Computed values

r²SCAN gives Br5CdClRbY [P1, #1] a unit cell dimension a of 7.113 Å, a unit cell dimension b of 7.143 Å, a c of 7.509 Å, a density of 3.593 g/cm^3, a mean nearest-neighbour distance of 2.792 Å and a shortest center-to-vertex distance in the Y coordination polyhedron of 2.631 Å.

r²SCAN predicts that Al9NbTa2 [Fmmm, #69] has a unit cell dimension a of 5.424 Å, a unit cell dimension b of 8.529 Å, a c of 16.27 Å, a density of 6.157 g/cm^3 and a mean nearest-neighbour distance of 2.709 Å.

r²SCAN gives HfZr2 [I4/mmm] a unit cell dimension a of 3.191 Å, a c of 13.56 Å, a density of 8.683 g/cm^3 and a mean nearest-neighbour distance of 3.170 Å.

r2SCAN+D3(BJ) predicts that HfSeTe3Zr [Cm, #8] has a unit cell dimension a of 14.97 Å, a unit cell dimension b of 3.927 Å, a c of 6.799 Å, a density of 6.819 g/cm^3, a mean nearest-neighbour distance of 2.774 Å and a mean interatomic distance between zirconium and its 6 nearest neighbouring atoms of 2.836 Å.

r²SCAN predicts that AlInMgSe4 [I-4, #82] has a unit cell dimension a of 5.929 Å, a c of 10.94 Å, a density of 4.160 g/cm^3 and a mean nearest-neighbour distance of 2.453 Å.

PBEsol predicts that Br3Cd2Cl3 [C2, #5] (at 0.5 GPa) has a unit cell dimension a of 11.14 Å, a c of 7.593 Å, a density of 3.963 g/cm^3, a mean nearest-neighbour distance of 2.470 Å, a shortest center-to-vertex distance in the Cl coordination polyhedron of 2.396 Å and a maximum first-shell bond length around chlorine of 2.500 Å.

r²SCAN gives AuTaZr [P4/nmm, #129] a unit cell dimension a of 3.485 Å, a c of 9.487 Å, a density of 13.52 g/cm^3, a mean nearest-neighbour distance of 2.856 Å and a mean interatomic distance between gold and its 14 nearest neighbouring atoms of 3.106 Å.

HSE06+D3 predicts that Br3F [Cmc21] (at 2 GPa) has a unit cell dimension a of 6.728 Å, a unit cell dimension b of 8.257 Å, a c of 7.357 Å, a density of 4.204 g/cm^3, a mean nearest-neighbour distance of 2.102 Å and a shortest center-to-vertex distance in the F coordination polyhedron of 1.865 Å.

rVV10 predicts that HfZrTiS6 [P3m1] (+0.75% uniaxial strain along [11-20]) has a unit cell dimension a of 3.618 Å, a c of 17.35 Å, a density of 4.287 g/cm^3 and an average strain perpendicular to the loading direction of -0.120 %.

r2SCAN+rVV10 predicts that HfZr2Se3Te3 [Cm] has a unit cell dimension a of 14.65 Å, a unit cell dimension b of 3.865 Å, a c of 9.538 Å, a density of 6.335 g/cm^3, a mean nearest-neighbour distance of 2.744 Å and a cell angle beta (conventional cell) of 107.9 deg.

r²SCAN predicts that AlNb5 [Cmmm, #65] has a unit cell dimension a of 4.504 Å, a unit cell dimension b of 13.68 Å, a c of 3.438 Å, a density of 7.707 g/cm^3 and a mean nearest-neighbour distance of 2.809 Å.

r²SCAN gives Nowotny–Juza LiPZn (-2% biaxial strain in the (111) plane) a unit cell dimension a of 5.641 Å, a density of 3.823 g/cm^3, a mean nearest-neighbour distance of 2.431 Å, a shortest center-to-vertex distance in the Li coordination polyhedron of 2.434 Å, a maximum first-shell bond length around lithium of 2.469 Å and an ε_zz (z normal to the (111) plane) of 0.757 %. Experiment gives unstrained LiPZn (antifluorite type, F-43m) a = 5.78 Å.

r²SCAN predicts that Be3O4Zn [I-42m, #121] has a unit cell dimension a of 4.029 Å, a c of 7.852 Å, a density of 4.075 g/cm^3 and a mean nearest-neighbour distance of 1.696 Å.

r²SCAN predicts that δ-NNb has a unit cell dimension a of 4.411 Å, a density of 8.275 g/cm^3, a mean nearest-neighbour distance of 2.205 Å and a mean interatomic distance between niobium and its 6 nearest neighbouring atoms of 2.205 Å. Experiment gives it a = 4.39 Å (δ, cubic) and a density of 8.2 g/cm³ (δ, cubic, B1 (rock-salt), directly measured density).

HSE06 gives Mg4Se5Zn [R3m, #160] a unit cell dimension a of 4.171 Å, a c of 51.21 Å, a density of 3.599 g/cm^3, a mean nearest-neighbour distance of 2.542 Å, a shortest center-to-vertex distance in the Mg coordination polyhedron of 2.559 Å and a maximum first-shell bond length around magnesium of 2.582 Å.

r²SCAN gives orthorhombic MgSiN2 [Pna21] (+2.25% biaxial strain in the (100) plane) a unit cell dimension a of 5.195 Å, a unit cell dimension b of 6.598 Å, a c of 5.097 Å, a density of 3.057 g/cm^3, a mean nearest-neighbour distance of 1.837 Å and a shortest center-to-vertex distance in the Mg coordination polyhedron of 2.088 Å. Measurements on MgSiN2 (Pna21) find a = 5.282, b = 6.459, c = 4.986 Å (293 K, powder XRD, on the paper's own axes). Measurements on unstrained MgSiN2 (Pna21) find a density of 3140 kg/m³, or 3.14 g/cm³ (ceramic, 300 K).

r²SCAN gives Fr6SSeTe2 [P3, #143] a unit cell dimension a of 9.794 Å, a c of 6.074 Å, a density of 5.608 g/cm^3 and a mean nearest-neighbour distance of 3.432 Å.

r²SCAN predicts that BaSi2 [P4332] has a unit cell dimension a of 6.736 Å, a density of 4.205 g/cm^3, a mean nearest-neighbour distance of 2.765 Å and a mean interatomic distance between barium and its 8 nearest neighbouring atoms of 3.400 Å. Experimentally, it has a = 6.715 Å (cubic SrSi2 type, metastable phase). Experimentally, BaSi2 (orthorhombic BaSi2 type, Pnma) has a density of 3.68 g/cm³.

r²SCAN gives Ga2Ru [Fddd, #70] (-2% biaxial strain in the (100) plane) a unit cell dimension a of 4.792 Å, a unit cell dimension b of 8.023 Å, a c of 8.508 Å, a density of 9.769 g/cm^3, a mean nearest-neighbour distance of 2.524 Å and a shortest center-to-vertex distance in the Ru coordination polyhedron of 2.524 Å. When Ga2Ru (orthorhombic TiSi2 type, Fddd) is measured, a = 8.19, c = 8.712 Å (ceramic, powder XRD, on the paper's own axes).

r2SCAN+D3(BJ) predicts that W3MoS5Se3 [P3m1] has a unit cell dimension a of 3.216 Å, a c of 25.30 Å, a density of 7.658 g/cm^3 and a mean nearest-neighbour distance of 2.437 Å.

r²SCAN gives ClCsF6 [R-3m, #166] (-1% uniaxial strain along [11-20]) (remark: doubtful: two programs disagree under PBEsol) a unit cell dimension a of 5.728 Å and a c of 15.19 Å.

PBEsol gives YZr2Rh3 [P4/mmm] a unit cell dimension a of 3.256 Å, a c of 10.21 Å, a density of 8.893 g/cm^3, a mean nearest-neighbour distance of 2.807 Å and a mean interatomic distance between rhodium and its 13 nearest neighbouring atoms of 3.007 Å.

r2SCAN+D3(BJ) predicts that N2O2S2Se [C2/c, #15] (at 0.5 GPa) has a unit cell dimension a of 16.10 Å, a unit cell dimension b of 4.404 Å, a c of 6.813 Å, a density of 2.822 g/cm^3, a mean nearest-neighbour distance of 1.536 Å and a shortest center-to-vertex distance in the Se coordination polyhedron of 1.813 Å.

r²SCAN predicts that AsB3PSb [P3m1, #156] (-2.25% biaxial strain in the (0001) plane) has a unit cell dimension a of 3.364 Å, a c of 8.504 Å, a density of 5.181 g/cm^3, a mean nearest-neighbour distance of 2.024 Å, a shortest center-to-vertex distance in the P coordination polyhedron of 1.918 Å and a maximum first-shell bond length around phosphorus of 2.040 Å.

r²SCAN predicts that InO4W [P2_1/c, #14] (-2.4% uniaxial strain along [100]) has a unit cell dimension a of 5.576 Å, a unit cell dimension b of 4.830 Å, a c of 5.663 Å, a density of 8.387 g/cm^3, a mean nearest-neighbour distance of 1.966 Å and a shortest center-to-vertex distance in the O coordination polyhedron of 1.916 Å.

r²SCAN gives GaIn5S8 [I-4, #82] (at 2 GPa) a unit cell dimension a of 8.989 Å, a c of 7.757 Å, a density of 4.770 g/cm^3, a mean nearest-neighbour distance of 2.461 Å, a shortest center-to-vertex distance in the In coordination polyhedron of 2.488 Å and a maximum first-shell bond length around indium of 2.888 Å.

r²SCAN predicts that Al3GaN4 [Amm2, #38] (-1.5% biaxial strain in the (001) plane) has a unit cell dimension a of 3.067 Å, a unit cell dimension b of 6.134 Å, a c of 8.935 Å, a density of 4.085 g/cm^3, a mean nearest-neighbour distance of 1.885 Å and a shortest center-to-vertex distance in the Ga coordination polyhedron of 1.928 Å.

r²SCAN predicts that chalcopyrite P2SiZn has a unit cell dimension a of 5.374 Å, a c of 10.46 Å, a density of 3.418 g/cm^3 and a mean nearest-neighbour distance of 2.280 Å. Experiment gives P2SiZn (I-42d) a = 5.4, c = 10.441 Å (chalcopyrite, 298 K) and a density of 3.39 g/cm³ (X-ray).

r²SCAN predicts that HfNi5 [Cmmm] has a unit cell dimension a of 3.647 Å, a unit cell dimension b of 10.71 Å, a c of 3.654 Å, a density of 10.98 g/cm^3, a mean nearest-neighbour distance of 2.490 Å and a shortest center-to-vertex distance in the Hf coordination polyhedron of 2.581 Å.

r²SCAN predicts that B8 AlAs has a unit cell dimension a of 3.755 Å, a c of 5.916 Å, a density of 4.684 g/cm^3, a mean nearest-neighbour distance of 2.624 Å and a mean interatomic distance between aluminum and its 6 nearest neighbouring atoms of 2.624 Å. When AlAs (zincblende, F-43m) is measured, the density is 3.76 g/cm³ (calculated from lattice parameter).

r²SCAN predicts that B1 ScSe has a unit cell dimension a of 5.460 Å, a density of 5.056 g/cm^3 and a mean nearest-neighbour distance of 2.730 Å. Experiment gives ScSe (Fm-3m) a = 5.398 Å (NaCl type, 298 K).

r²SCAN predicts that Sb2ScTi2Zr [I4mm, #107] has a unit cell dimension a of 4.000 Å, a c of 15.54 Å, a density of 6.351 g/cm^3 and a mean nearest-neighbour distance of 2.868 Å.